[PBE+U] SrFe2F8 (I422): length of lattice vector a = 5.293 Å, length of lattice vector c = 11.69 Å
[DFT-LDA] SrCaZrTiO6 (P-42c), uniaxial [001] strain of -1%: length of lattice vector a = 5.480 Å, length of lattice vector c = 7.965 Å, crystallographic density Dx = 5.037 g cm⁻³, mean distance to the closest neighbouring atom = 2.058 Å, minimum first-shell distance around O = 1.934 Å, maximum distance from O to its first-shell neighbors = 2.064 Å
[r²SCAN] WMoP2As2 (Cm), (100)-plane biaxial strain: -1%: length of lattice vector a = 11.52 Å, b-axis length = 3.198 Å, length of lattice vector c = 5.111 Å, crystallographic density Dx = 8.668 g cm⁻³, mean distance to the closest neighbouring atom = 2.345 Å, minimum first-shell distance around As = 2.273 Å
[GGA-PBEsol] CaCu5-type LaCo5: length of lattice vector a = 4.928 Å, length of lattice vector c = 3.925 Å, crystallographic density Dx = 8.721 g cm⁻³, mean distance to the closest neighbouring atom = 2.494 Å [lab value: a = 5.105, c = 3.996 Å (CaCu5 type), density 7.983 g/cm³ (CaCu5 type, X-ray density)]
[GGA-PBEsol] RhCuAl6 (P-6m2), pressurized to 2.5 GPa: length of lattice vector a = 4.276 Å, length of lattice vector c = 7.526 Å, crystallographic density Dx = 4.575 g cm⁻³, mean distance to the closest neighbouring atom = 2.462 Å
[GGA-PBEsol] Co3Ni2Si10 (C2/m), -3% biaxial strain in the (001) plane: length of lattice vector a = 11.54 Å, b-axis length = 5.163 Å, length of lattice vector c = 8.548 Å, crystallographic density Dx = 5.214 g cm⁻³, mean distance to the closest neighbouring atom = 2.266 Å, minimum first-shell distance around Co = 2.255 Å
[GGA-PBE] In2BAs3 (P3m1): length of lattice vector a = 4.068 Å, length of lattice vector c = 10.17 Å, crystallographic density Dx = 5.299 g cm⁻³, mean distance to the closest neighbouring atom = 2.389 Å, minimum first-shell distance around In = 2.594 Å, maximum distance from In to its first-shell neighbors = 2.665 Å
[GGA-PBEsol] Heusler VMn2Al (Fm-3m) (remark: doubtful): length of lattice vector a = 5.741 Å, crystallographic density Dx = 6.592 g cm⁻³, mean distance to the closest neighbouring atom = 2.486 Å [lab value: a = 5.897 Å (L2_1 Heusler, polycrystal, 298 K, annealed, X-ray diffraction)]
[GGA-PBEsol] TiTaSi2 (Pmm2): length of lattice vector a = 3.509 Å, b-axis length = 3.774 Å, length of lattice vector c = 4.489 Å, crystallographic density Dx = 7.959 g cm⁻³, mean distance to the closest neighbouring atom = 2.585 Å
[GGA-PBE] Co2Si (P63/mmc), at 3 GPa: length of lattice vector a = 3.872 Å, length of lattice vector c = 4.865 Å, crystallographic density Dx = 7.672 g cm⁻³, mean distance to the closest neighbouring atom = 2.301 Å [lab value: Co2Si (Pnma) at ambient pressure: density 7.28 g/cm³ (273 K)]
[GGA-PBEsol] Mo2Rh3 (P-3m1), at 5 GPa: length of lattice vector a = 2.699 Å, length of lattice vector c = 22.35 Å, crystallographic density Dx = 11.80 g cm⁻³, mean distance to the closest neighbouring atom = 2.653 Å, minimum first-shell distance around Mo = 2.634 Å, maximum distance from Mo to its first-shell neighbors = 2.888 Å
[GGA-PBE] Ga2AlAs3 (P3m1): length of lattice vector a = 4.072 Å, length of lattice vector c = 9.967 Å, crystallographic density Dx = 4.540 g cm⁻³, mean distance to the closest neighbouring atom = 2.490 Å, minimum first-shell distance around Ga = 2.494 Å, maximum distance from Ga to its first-shell neighbors = 2.502 Å
[PBE+D3(BJ)] SnSTe (P3m1), pressurized to 2 GPa: length of lattice vector a = 3.852 Å, length of lattice vector c = 23.20 Å, crystallographic density Dx = 6.202 g cm⁻³, mean distance to the closest neighbouring atom = 2.756 Å, minimum first-shell distance around Te = 2.901 Å, maximum distance from Te to its first-shell neighbors = 2.937 Å
[PBE+U] KSrFeO3 (Cmce): length of lattice vector a = 5.796 Å, b-axis length = 11.31 Å, length of lattice vector c = 12.38 Å
[PBE+U] K2VSi2O7 (C2/c): length of lattice vector a = 9.529 Å, b-axis length = 5.338 Å, length of lattice vector c = 12.73 Å, lattice angle β of the conventional cell = 105.4 degrees
[GGA-PBE] LiNiO2 (P4/mmm): length of lattice vector a = 2.896 Å, length of lattice vector c = 3.836 Å, crystallographic density Dx = 5.038 g cm⁻³, mean distance to the closest neighbouring atom = 1.918 Å, minimum first-shell distance around Li = 1.918 Å, maximum distance from Li to its first-shell neighbors = 2.048 Å [lab value: LiNiO2 (rhombohedral CsCl2I type, R-3m): density 4.81 g/cm³]
[PBE+D3(BJ)] B2NP (Pmm2): length of lattice vector a = 2.826 Å, b-axis length = 6.702 Å, length of lattice vector c = 5.035 Å, crystallographic density Dx = 2.320 g cm⁻³, mean distance to the closest neighbouring atom = 1.557 Å
[GGA-PBE] SnGeTe2 (P4/mmm): length of lattice vector a = 4.395 Å, length of lattice vector c = 6.218 Å, crystallographic density Dx = 6.175 g cm⁻³, mean distance to the closest neighbouring atom = 3.108 Å
[GGA-PBE] Mn3SnN (R-3m): length of lattice vector a = 5.556 Å, length of lattice vector c = 7.071 Å, crystallographic density Dx = 7.840 g cm⁻³, mean distance to the closest neighbouring atom = 2.148 Å
[GGA-PBEsol] HgMg2SeTe2 (P3m1), (0001)-plane biaxial strain: -1.2%: length of lattice vector a = 4.420 Å, length of lattice vector c = 10.95 Å, crystallographic density Dx = 5.229 g cm⁻³, mean distance to the closest neighbouring atom = 2.682 Å, minimum first-shell distance around Hg = 2.774 Å, maximum distance from Hg to its first-shell neighbors = 2.795 Å
[GGA-PBE] Mo2RhNiAl4 (R-3m), pressurized to 4 GPa: length of lattice vector a = 4.292 Å, length of lattice vector c = 20.76 Å, crystallographic density Dx = 6.940 g cm⁻³, mean distance to the closest neighbouring atom = 2.571 Å, minimum first-shell distance around Rh = 2.538 Å, maximum distance from Rh to its first-shell neighbors = 2.616 Å
[GGA-PBEsol] ordered MoSe0.5S1.5, free-standing 2D crystal, uniaxial strain of -2.4% parallel to the shortest primitive vector: length of lattice vector a = 3.095 Å, b-axis length = 5.517 Å, mean distance to the closest neighbouring atom = 2.400 Å, out-of-plane distance between the outermost atoms = 3.293 Å, minimum first-shell distance around Mo = 2.377 Å, maximum distance from Mo to its first-shell neighbors = 2.524 Å
[PBE+D3(BJ)] Cu6STe5 (Pmm2), (001)-plane biaxial strain: +1.5%: length of lattice vector a = 3.316 Å, b-axis length = 3.970 Å, length of lattice vector c = 18.74 Å, crystallographic density Dx = 7.079 g cm⁻³, mean distance to the closest neighbouring atom = 2.518 Å, minimum first-shell distance around Cu = 2.278 Å
[r²SCAN] MgScSe2I (I-4m2), pressurized to 4.5 GPa: length of lattice vector a = 4.128 Å, crystallographic density Dx = 4.337 g cm⁻³, mean distance to the closest neighbouring atom = 2.603 Å, minimum first-shell distance around Mg = 2.529 Å, maximum distance from Mg to its first-shell neighbors = 2.529 Å, volumetric change = -8.581 %
[PBE+D3(BJ)] WMo3S5Se3 (Cm), (100)-plane biaxial strain: +2.4%: length of lattice vector a = 25.14 Å, b-axis length = 3.275 Å, length of lattice vector c = 5.668 Å, crystallographic density Dx = 6.348 g cm⁻³, mean distance to the closest neighbouring atom = 2.448 Å, minimum first-shell distance around W = 2.411 Å
[GGA-PBEsol] orthorhombic BaTiO3, (010)-plane biaxial strain: +1.5%: length of lattice vector a = 4.014 Å, b-axis length = 5.619 Å, length of lattice vector c = 5.757 Å, crystallographic density Dx = 5.964 g cm⁻³, mean distance to the closest neighbouring atom = 2.076 Å, minimum first-shell distance around Ba = 2.785 Å [lab value: BaTiO3 (Amm2): a = 3.99, b = 5.669, c = 5.682 Å (diffraction, on the paper's own axes); unstrained BaTiO3 (P4mm): density 6.02 g/cm³ (300 K)]
[GGA-PBEsol] Pt2PdNiSi4 (Pm): length of lattice vector a = 5.453 Å, b-axis length = 3.495 Å, length of lattice vector c = 5.901 Å, crystallographic density Dx = 9.857 g cm⁻³, mean distance to the closest neighbouring atom = 2.371 Å, lattice angle β of the conventional cell = 90.13 degrees
[r²SCAN] CdZn3S2Te2 (Cmm2), (010)-plane biaxial strain: +1%: length of lattice vector a = 8.363 Å, b-axis length = 8.313 Å, length of lattice vector c = 5.890 Å, crystallographic density Dx = 5.092 g cm⁻³, mean distance to the closest neighbouring atom = 2.478 Å, minimum first-shell distance around Cd = 2.576 Å
[GGA-PBE] ordered Mg0.125Zn0.875O (Pm), (010)-plane biaxial strain: +1.6%: length of lattice vector a = 7.890 Å, b-axis length = 3.240 Å, length of lattice vector c = 7.890 Å, crystallographic density Dx = 5.035 g cm⁻³, mean distance to the closest neighbouring atom = 2.009 Å, minimum first-shell distance around O = 1.987 Å
[GGA-PBEsol] CdZnGa4O8 (F-43m): length of lattice vector a = 8.503 Å, crystallographic density Dx = 6.317 g cm⁻³, mean distance to the closest neighbouring atom = 2.005 Å
[GGA-PBE] Sc2Cr17C2 (C2/m): length of lattice vector a = 9.823 Å, b-axis length = 8.157 Å, length of lattice vector c = 6.569 Å, lattice angle β of the conventional cell = 98.80 degrees
[GGA-PBE] PtPdNi2Ge4 (Pm): length of lattice vector a = 5.611 Å, b-axis length = 3.606 Å, length of lattice vector c = 6.066 Å, crystallographic density Dx = 9.598 g cm⁻³, mean distance to the closest neighbouring atom = 2.445 Å, lattice angle β of the conventional cell = 90.06 degrees